First-principles data

| Formula | Symmetry | System | Method | Remark | Result | observed |
|---|---|---|---|---|---|---|
| Al4ZrTiO10 | Amm2 | - | DFT-LDA | - | mean electron effective mass 3.71 electron masses | - |
| lead sulfide | P6_3mc | +2% isotropic strain within the (0001) plane | r2SCAN-L | - | calculated band gap 0.5 eV | unstrained PbS (rock salt): band gap 0.4 eV (end member of PbS-SrS alloy series) |
| MgIn2SiSn2 | Ibam | - | PET-OMat-S (machine-learned potential) | doubtful: it relaxed to a cell whose proportions differ from the given one's by over 8% | volume 26 Å³ per atom | - |
| C7H4BrNO | P2_1 | - | r2SCAN+D3(BJ)-ATM | - | volume 12 Å³ per atom | volume 11.71 Å³/atom (100 K, diffraction) |
| Au2Cu3NiSn2 | Amm2 | - | hybrid DFT (HSE06) | - | calculated band gap 0.0 eV | - |
| V4TaC5 | I4/m | - | DFT (r2SCAN) | - | formation energy -0.6 eV per atom | - |
| Ca4N2Se | Cmcm | at p = 10 GPa | DFT (r2SCAN) | - | volume 18 Å³ per atom | - |
| Co2NiPd | P4/nmm | - | EAM (force field) | - | volume 12 Å³ per atom | - |
| La4BiAs2Te | Cmmm | - | DFT (PBEsol) | - | volume 31 Å³ per atom | - |
| MgZn2S3 | C2221 | - | DFT (PBEsol) | - | density 3.426 g/cm³; mean distance to the nearest neighbour 2.345 Å; lattice constant a 5.465 Å; lattice constant b 16.34 Å; lattice constant c 5.455 Å | - |
| Sr4PbSnS6 | C2/m | - | sX-LDA | - | calculated smallest direct gap 2.213 eV; median energy of the optical transitions 4.983 eV | - |
| SnHg3Se4 | I-42m | +1% strain applied along the [100] axis | WC | doubtful: the gap is so narrow that the bands may be crossed or inverted | calculated smallest direct gap 1.011 eV | - |